First-principles data

HSE predicts that LaYTl2S4 (P2/m) has a calculated smallest direct gap of 2.602 eV.
r²SCAN predicts that rhombohedral K₃Rb₃S₂Se₃Te (No. 146) (+1.5% uniaxial strain along [1-100], other dimensions held) has a calculated smallest direct gap of 1.411 eV.
r²SCAN+SOC gives monoclinic Na₂S₄SnTh (No. 10) a calculated smallest direct gap of 1.712 eV.
HISS gives tetragonal C₄GeSi₃ (No. 115) (+3% uniaxial strain along [001], other dimensions held) a calculated smallest direct gap of 2.932 eV.
HSE gives ZnIn2S2Se2 (P1) (at 2 GPa) a calculated smallest direct gap of 2.235 eV.
HSE gives triclinic Ba₂SSeTe₂ (No. 1) (+1.2% biaxial strain in the (001) plane) a calculated smallest direct gap of 1.615 eV, an energy relative to the unstrained cell of 1.552 meV/atom and a mean in-plane stress, positive in tension of 0.566 GPa.
HISS predicts that AcAgOSe (P4/nmm) (+0.5% biaxial strain in the (110) plane) has a calculated smallest direct gap of 2.379 eV.
RS-DDH predicts that cubic Cl₆Fr₂InTl (No. 225) has a calculated smallest direct gap of 5.255 eV.
DD-RSH-CAM gives orthorhombic Hg₂S₄SeZn₃ (No. 44) a calculated smallest direct gap of 1.796 eV.
B3LYP+SOC gives tetragonal HgMgTe₂ (No. 115) a calculated smallest direct gap of 1.224 eV.
DFT-LDA gives tetragonal sodium metaaluminate (NaAlO₂) (No. 122) a calculated smallest direct gap of 4.447 eV.
HSE predicts that rhombohedral Al₂AsP (No. 160) (+2.25% biaxial strain in the (0001) plane) has a calculated smallest direct gap of 2.631 eV.
GW (G0W0 from HSE06) gives orthorhombic BWO (Bi₂WO₆) (No. 41) (-0.75% uniaxial strain along [010]) a calculated smallest direct gap of 3.732 eV.
evGW@r²SCAN predicts that monoclinic AlB₂GaN₄ (No. 6) has a calculated smallest direct gap of 6.220 eV.
When FeAsS (P21/c) is measured, the band gap is 0.78 eV. GGA-PBEsol gives FeAsS (P21/c) a calculated smallest direct gap of 0.914 eV.
Experimentally, KCl (Fm-3m) has a band gap of 8.4 eV (direct). DFT-LDA gives rock-salt KCl (Fm-3m) a calculated smallest direct gap of 5.096 eV.
In experiments on ZnAl2Se4 (I-4), the band gap is 3.52 eV (13 K, optical energy gap). HSE gives tetragonal zinc aluminum selenide (ZnAl₂Se₄) (No. 111) a calculated smallest direct gap of 3.105 eV.
HSE gives delafossite silver aluminum oxide (No. 166) (-2.25% uniaxial strain along [1-100], other dimensions held) a calculated smallest direct gap of 4.125 eV.
mTASK gives rhombohedral La₂O₆PbSr (No. 148) (on the lattice of SrLa2SnO6) a calculated smallest direct gap of 4.504 eV.
RS-DDH+SOC predicts that orthorhombic Cs₂PdSe₂ (No. 71) has a calculated smallest direct gap of 2.584 eV.
r²SCAN predicts that rhombohedral MgS₃Zn₂ (No. 160) (on the lattice of CdZn2S3) has a calculated smallest direct gap of 2.775 eV.
QSGW predicts that ZnPbF6 (R-3) (+3% uniaxial strain along [1-100]) has a calculated smallest direct gap of 7.665 eV.
HSE predicts that monoclinic As₂B₃GaSb₂ (No. 8) has a calculated smallest direct gap of 0.682 eV.
evGW@r²SCAN predicts that α-platinum(IV) oxide (No. 186) (+2% biaxial strain in the (0001) plane) has a calculated smallest direct gap of 3.541 eV.
SCAN0 gives Sc2GaN3 (Pmmm) a calculated smallest direct gap of 2.664 eV.
HSE06+D3 gives orthorhombic Cl₄GeSi (No. 31) a calculated smallest direct gap of 2.946 eV.
Experiment gives Xe (solid, Fm-3m) at ambient pressure a band gap of 9.28 eV (exciton absorption spectrum). sX-LDA gives hexagonal xenon (Xe) (No. 194) (at 1.5 GPa) a calculated smallest direct gap of 7.020 eV.
HSE06+D3(BJ) gives triclinic Al₂O₁₁Ti₄ (No. 2) a calculated smallest direct gap of 4.377 eV, a hole mass (harmonic mean over directions) of 3.839 m_e, a shear modulus (Hill average) of 28.69 GPa, a Young's modulus (Hill average) of 70.88 GPa and a Poisson's ratio (Hill average) of 0.235.
HSE predicts that orthorhombic Pb₃S₄Sr (No. 65) has a calculated smallest direct gap of 1.285 eV.
HSE gives BaMgS2O8 (R-3) (+1.2% biaxial strain in the (10-10) plane) a calculated smallest direct gap of 8.107 eV.
vdW-DF3-opt2 gives cubic AgC₄InN₄ (No. 215) a calculated smallest direct gap of 4.101 eV.
HSE gives SrLa2TiO6 (C2/m) a calculated smallest direct gap of 4.865 eV.